Calculated properties

PBE+D3(BJ) run on GeCrTe3 in R-3, sheet, 2 layers finished: largest atomic spin magnetic moment = 2.816 Bohr magnetons
PW91 run on L10 NiFe in P4/mmm, (110) surface, 10.5 Å film finished: average DOS within approximately ±0.2 eV of the Fermi level = 0.835 states/eV per atom, electron spin polarization in an energy window around E_F = -63.19 %, largest atomic spin magnetic moment = 2.982 Bohr magnetons
PBEsol run on NaLiTaNbO6 in R3 finished: E_f = -2.72 eV per atom
PBE run on TiGe₃As₄O₂ in P1 finished: E_f = -0.51 eV per atom
GFN1-xTB (tight binding) run on Si₃CGe₂ in Cm finished: average DOS within approximately ±0.4 eV of the Fermi level = 0.111 states/eV per atom
LDA run on CaHfNP (112̄0) surface in R3m, 5.3-Å-thick slab finished: ionization energy = 4.00 eV
PBEsol run on HfSn2STe4Se, sheet finished: average nearest-neighbor distance ⟨d_NN⟩ = 2.730 Å, z_max − z_min of the atomic positions = 3.984 Å, length of lattice vector a = 3.784 Å, length of lattice vector b = 20.92 Å, average bond length from Se to its 3 closest atoms = 2.713 Å, average bond length from Te to its 3 closest atoms = 2.925 Å
r²SCAN+D3(BJ) run on 4H-PbI₂, atomically thin sheet, layer number N = 1 finished: E_vac − E_CBM = 3.68 eV
PBE run on ordered GaP₀.₁₂₅As₀.₈₇₅ in Cm finished: length of lattice vector a = 13.40 Å, length of lattice vector b = 4.044 Å, unit-cell parameter c = 14.00 Å, ρ = 4.948 g/cm3, average nearest-neighbor distance ⟨d_NN⟩ = 2.462 Å, interaxial angle β in the conventional cell = 100.0 °
LDA run on ordered Hf₀.₅Ti₀.₅O₂ in Pmc2₁, neutral v_Hf, 24-atom simulation cell, with respect to the elemental phases (remark: doubtful: it includes the strain energy of another functional's geometry) finished: formation energy E_f = 15.80 eV
PBEsol run on RuCo2 in P-3m1 (remark: not the ground state) finished: length of lattice vector a = 2.553 Å, unit-cell parameter c = 6.102 Å, ρ = 10.55 g/cm3, average nearest-neighbor distance ⟨d_NN⟩ = 2.470 Å, average bond length from Co to its 12 closest atoms = 2.522 Å
MACE-MPA-0 (machine-learned potential) run on CaMg₃O₈ (calcium magnesium oxide) in R3̄, neutral v_Mg, 24-atom simulation cell, with respect to the elemental phases finished: formation energy E_f = 6.85 eV
SevenNet-l3i5 (machine-learned potential) run on NaYbS₂ (sodium ytterbium sulfide) in R3̄m finished: average volume per atom = 23.3 Å³/atom; vs experiment: volume 22.07 Å³/atom (diffraction)
r2SCAN run on Sc₄AlInN₆ (scandium aluminum indium nitride) in C2/m, neutral Fᵢ, 48-atom supercell finished: net spin magnetisation per cell = 1 Bohr magnetons, largest atomic spin magnetic moment = 0.528 Bohr magnetons
r2SCAN run on WRuO₄ (tungsten ruthenium oxide) in P4̄2₁m, (001) facet, 11.3-Å-thick slab finished: calculated E_g (direct) = 0.396 eV
MACE-MPA-0+D3(BJ) (machine-learned potential) run on CuPt-ordered In₀.₅Al₀.₅P in R3m finished: average volume per atom = 22.9 Å³/atom
PET-OMat-S (machine-learned potential) run on Nb₂CrB₂ (niobium chromium boride) in P4/mbm, neutral v_Cr, 30-atom simulation cell, with respect to the elemental phases finished: formation energy E_f = 1.98 eV
PBEsol run on WGeSi, (100) film, about 8 Å thick, with C for the outermost Ge finished: vacuum work function = 4.80 eV
PET-OMAD-S (machine-learned potential) run on ordered Si₀.₅Ge₀.₅ (100) surface in Pmna, 6.0 Å slab, dangling bonds saturated with H finished: surface energy γ relative to the bulk crystal and gas-phase H₂ = 0.224 J m-2
MACE-MPA-0 (machine-learned potential) run on Na2TaNbO6 in C2 finished: Γ-point frequency of the computational cell's topmost phonon branch = 723.7 cm-1
HSE06@PBE run on ordered In₀.₇₅Al₀.₂₅P in P3m1 finished: calculated energy band gap = 1.86 eV; vs experiment: In0.75Al0.25P (alloy, P63mc): band gap 2.05 eV (nanostructure, 300 K, cathodoluminescence)
PBEsol run on B2 NiAl in Pm3̄m finished: E_f = -0.68 eV per atom; vs experiment: formation enthalpy -118.4 kJ/mol, or -0.6136 eV/atom (cubic, 298 K)
PBE run on In3NPAs in Imm2, (100) surface, 6.0 Å film finished: vacuum work function = 4.56 eV
PET-OMat-S (machine-learned potential) run on PdNiSi₂ (palladium nickel silicide) in Pmn2₁, (010) facet, 16.1-Å-thick slab finished: surface energy per unit area = 1.45 J m-2
WC run on Sc₂In₃AlN₆ (scandium indium aluminum nitride) in Pm, neutral v_N (next to 1 Al, 3 In and 2 Sc), 24-atom supercell finished: calculated largest E_g near the Fermi energy = 0.874 eV, calculated energy separation between the highest filled and lowest empty states = 0.000 eV
PBE run on AlSb (aluminum antimonide) in F4̄3m, (110) facet, 17.6-Å-thick slab finished: ionization energy = 4.81 eV; vs experiment: ionisation energy 5.22 eV (single crystal, (110) face, 2e+17 carriers per cm³, 300 K, p-type, photoemission threshold)
PBE+D3(BJ) run on In3GaSe3S in P3m1, Sb substituting for Se (site 2 of 3), 1 in 12 finished: length of lattice vector a = 3.964 Å, unit-cell parameter c = 16.05 Å, average distance from the impurity site to the 3 nearest atoms = 2.611 Å, relative change in mean atomic volume = 0.797 %
PET-OMAD-S (machine-learned potential) run on Sr₂N (strontium nitride) in R3̄m finished: E_f = -0.64 eV per atom
PBEsol run on ordered W₀.₅Mo₀.₅B₂ in P3̄m1, neutral v_B (site 3 of 4), 48-atom supercell finished: mean outward NN displacement Δr around the defect = 0.006 Å, displacement d_max of the most displaced host atom = 0.055 Å
PBE run on Ga2Al2PAs3 in P3m1, Te substituting for As (next to 3 Al and 1 Ga), 8.33% Te finished: length of lattice vector a = 4.043 Å, unit-cell parameter c = 13.26 Å, average distance from the impurity site to the 4 nearest atoms = 2.719 Å, relative change in mean atomic volume = 2.399 %
optB86b-vdW run on ordered GaTe₀.₅Se₀.₅ in Cm, atomically thin sheet, 2 layers thick finished: calculated energy band gap = 1.40 eV; vs experiment: GaTe0.5Se0.5 (alloy, monoclinic, C2/m): band gap 1.8 eV (nanostructure, photoluminescence)
LDA run on GaAl2As3 in P3m1, neutral Ga interstitial, 24-atom cell, from the pure elements (remark: doubtful) finished: formation energy E_f = 2.66 eV